Calculated properties

compound  symmetry  theory  volume [Å³/atom]  observed
TiF2  P42/mnm, tetragonal  r2SCAN  13.1  TiF2 (Fm-3m): volume = 11.42 Å³/atom (diffraction)
PtSiO4  Cmcm, orthorhombic  r2SCAN  10.8  -
WTc3O12  Im-3m, cubic  r2SCAN  13.2  -
KGeH3  Pnma, orthorhombic  r2SCANh  16.6  -
Zn2Nb2Te5  P1, triclinic  r2SCAN+rVV10  26.6  -
FeNb5O14  C2/m, monoclinic  r2SCAN  13.6  -
Nb2VO5  P21/c, monoclinic  r2SCAN+U  11.3  -
ZrTaN3  Cm  r2SCAN  11.6  -
Ce2Co3Al  R-3m, rhombohedral  r2SCAN  15.7  -
MnVSe3F  P3m1  r2SCAN+rVV10  19.0  -
Mn3MoO6  Ia-3  r2SCAN+U  11.2  -
Ni4Pd4Cu  I4/mmm, tetragonal  r2SCAN  12.7  -
Ba3Ir2O9  R-3c, rhombohedral  r2SCAN  14.6  -
ScIn3O3  C2/m, monoclinic  r2SCAN  18.8  -
Sc5MgSi  P21/m, monoclinic  r2SCAN  23.1  -
Ti2VTeSe4  P1, triclinic  r2SCAN+rVV10  21.9  -